Simulation summary

* Lu2InGaN4 (Amm2): PET-MAD-S 1.6+D3(BJ) (machine-learned potential) bulk elastic modulus 141 GPa
* YMn2Si2 (I4/mmm), on the lattice of ScMn2Si2: mBEEF calculated energy gap 0.0 eV
* C1 Mo1 Si1 W1 (Pmm2): LDA (VWN) density of electronic states g(E) within roughly 0.2 eV on either side of the Fermi level 0.476 states/eV per atom, Fermi-surface average of vF 3.831 10⁵ m/s
* C2 Nb1 V1 (P-6m2), on the lattice of TaNbC2: PBEsol density of electronic states g(E) within roughly 0.2 eV on either side of the Fermi level 0.658 states/eV per atom, Fermi-surface average of vF 3.987 10⁵ m/s, isotropically averaged Drude plasma energy 4.919 eV, ab-plane unscreened plasma frequency 4.269 eV, free-carrier plasma energy in the c direction 6.012 eV, ρ0λ averaged over transport directions 8.854 10⁻¹⁶ Ω m²
* As1 Mg1 Na1 (P4/nmm): r2SCAN enthalpy of formation -0.8 eV per atom
* CrB-type ScSi, -3% uniaxial strain along [010]: PBEsol (remark: without LO-TO splitting) highest phonon wavenumber at q = 0 (without LO–TO splitting) 415 cm⁻¹
* Hf1 Sb2 (P4/nmm), +6.75% shear strain between [110] and [001]: HSE06 calculated energy gap 0.0 eV
* Co1 I6 Pb2 (C2/m): r²SCAN+rVV10 calculated energy gap 1.0 eV
* Br1 C1 N1 (Pmmn), at 8 GPa: rVV10 (remark: without LO-TO splitting) highest phonon wavenumber at q = 0 (without LO–TO splitting) 2186 cm⁻¹ [experiment: Br1 C1 N1 (Pmmn) at ambient pressure: highest zone-centre phonon = 2190 cm⁻¹ (polycrystal, 78 K, Raman)]
* CaAg5Mg (I-4m2): HSE06 calculated energy gap 0.0 eV
* lime (CaO), +0.8% uniaxial strain along [110]: rev-vdW-DF2 calculated smallest valence-to-conduction band gap at the same k-point 4.046 eV [experiment: unstrained CaO (NaCl type, Fm-3m): smallest direct gap = 6.88 eV (single crystal, 2 K, direct gap at X point)]
* Hf1 Pt1 S1 Se5 Sn1 (P1): r2SCAN (remark: doubtful) mh* (harmonic average over directions) 0.879 m_0
* B3 N2 P1 (I-4m2), +1.5% biaxial strain in the (110) plane: DD-r²SCANH calculated energy gap 2.2 eV
* Bi1 La1 Li2 Te4 (P2/m), on the lattice of Li2YBiTe4: r2SCAN calculated smallest valence-to-conduction band gap at the same k-point 1.841 eV
* LiBSiS4 (I-4): HSE06+BSE refractive index at λ = 589 nm from the Bethe–Salpeter equation 2.531
* Pt1 Ti4 Zn1 (Cmmm), on the lattice of Hf4PtZn: PET-OMAD-S (machine-learned potential) minimum optical phonon frequency ω_min at the Γ point (imaginary modes negative) -42.38 cm⁻¹